First-principles data

## molybdenum (Fm$\bar{3}$m, #225)
WC results
remark: doubtful: it includes the strain energy of another functional's geometry
E − E$_{bcc}$: 429.3 meV per atom

## Zn$_3$TlPAs$_2$ (P$\bar{6}$m2, #187), +1% (0001) biaxial strain
DFT (PBEsol) results
remark: doubtful
average of the two in-plane principal stresses (tension taken as positive): 0.884 GPa

## zirconium silicate (I4$_1$/amd, #141)
DFT (PBEsol) results
remark: doubtful: the k-points may have missed a band edge, or a crossing of bands
m$_h$* (harmonic average over directions): 2.323 m_0

## HfZrS$_4$, 2D sheet, in-plane strain: +6%, biaxial
DFT (PBEsol) results
remark: doubtful: the result may have an error that comes from the set-up or the analysis
average electron effective mass: 0.59 m_0

## Ba$_2$ZrTiO$_6$ (P4/mmm, #123)
PBE0 results
calculated VBM–CBM gap: 3.9 eV
expt.: Ba2ZrTiO6 (alloy, Pm-3m): band gap 3.3 eV (diffuse reflectance)

## Na2PtO6 (R-3)
DFT (PBE) results
remark: doubtful
unit-cell parameter c: 9.855 Å

## InAl$_2$N$_3$ (Cmc2$_1$, #36)
DFT (LDA) results
m$_h$* (harmonic average over directions): 0.570 m_0

## HfTaSi$_4$ (F222, #22), applied [100]–[010] shear of +3.6%
DFT (PBE) results
avg. NN distance r$_{NN}$: 2.591 Å
shortest bond length from Si to its first coordination sphere: 2.564 Å
maximum distance from Si to its first-shell neighbors: 3.341 Å

## δ′-NbN (P63/mmc)
RPBE results
mean atomic volume: 11 A^3/atom
expt.: volume 10.55 Å³/atom (diffraction)

## NaLaZr$_2$O$_6$ (P4/mmm, #123)
DFT (r2SCAN) results
mean atomic volume: 14 A^3/atom

## Ru$_2$CoNi (P2/m, #10)
SevenNet-l3i5 (machine-learned potential) results
remark: without LO-TO splitting
highest phonon wavenumber at q = 0 (without LO–TO splitting): 282 1/cm

## MoSSe, 2D sheet, in-plane uniaxial ε = +1.6%, ⊥ shortest lattice translation
DFT (LDA) results
remark: doubtful
IP: 6.3 eV

## Ge$_3$Si$_3$N$_8$ (R3, #146), -4.5% (0001) biaxial strain
MACE-MPA-0+D3(BJ) (machine-learned potential) results
elastic strain energy: 68.01 meV per atom
average of the two in-plane principal stresses (tension taken as positive): -23.56 GPa

## potassium tantalate (Pm$\bar{3}$m, #221), +0.8% (111) biaxial strain
DFT (r2SCAN) results
minimum optical phonon frequency ω$_{min}$ at the Γ point (imaginary modes negative): -50.76 1/cm

## GaAl3N4 (P-43m), -0.8% biaxial strain in the (001) plane
DFT (PBEsol) results
calculated direct gap E$_g$,dir: 3.271 eV
expt.: Al0.75Ga0.25N (alloy, wurtzite, P63mc): band gap 5.25 eV (film, 300 K, deep-UV photoluminescence)

## cubic perovskite potassium lead tribromide
DFT (LDA) results
calculated VBM–CBM gap: 1.5 eV

## W$_3$MoSe$_8$ (P$\bar{6}$m2, #187)
GFN1-xTB (tight binding) results
mean atomic volume: 19 A^3/atom

## FePS$_4$, 2D sheet, same cell size and shape as NiPS$_4$
hybrid DFT (HSE06) results
magnetization M: 0.2 Bohr magnetons per atom

## InAgTe$_2$ (P$\bar{4}$2$_1$m, #113), +4.5% (100) biaxial strain
DFT (PBE) results
elastic strain energy: 14.26 meV per atom
average of the two in-plane principal stresses (tension taken as positive): 1.556 GPa

## HgZnS$_2$ (P3m1, #156)
PET-OMat-S (machine-learned potential) results
VRH shear modulus G: 22.48 GPa
Hill Young's modulus E$_H$: 59.61 GPa
C$_{11}$: 82.75 GPa
C$_{12}$: 41.91 GPa
C$_{13}$: 38.94 GPa
C$_{33}$: 111.6 GPa

## Pb$_2$SSe (P3m1, #156)
DFT (PBEsol) results
remark: without LO-TO splitting
highest phonon wavenumber at q = 0 (without LO–TO splitting): 158 1/cm

## Cd2SbCl (P3m1)
PET-OMat-S (machine-learned potential) results
minimum optical phonon frequency ω$_{min}$ at the Γ point (imaginary modes negative): 39.61 1/cm

## TaNbN (Cm, #8), -0.8% strain applied along the [100] axis
MACE-MPA-0 (machine-learned potential) results
elastic strain energy: 0.737 meV per atom
uniaxial stress σ (positive in tension): -2.149 GPa

## zincblende tin carbide
rev-vdW-DF2 results
mean atomic volume: 16 A^3/atom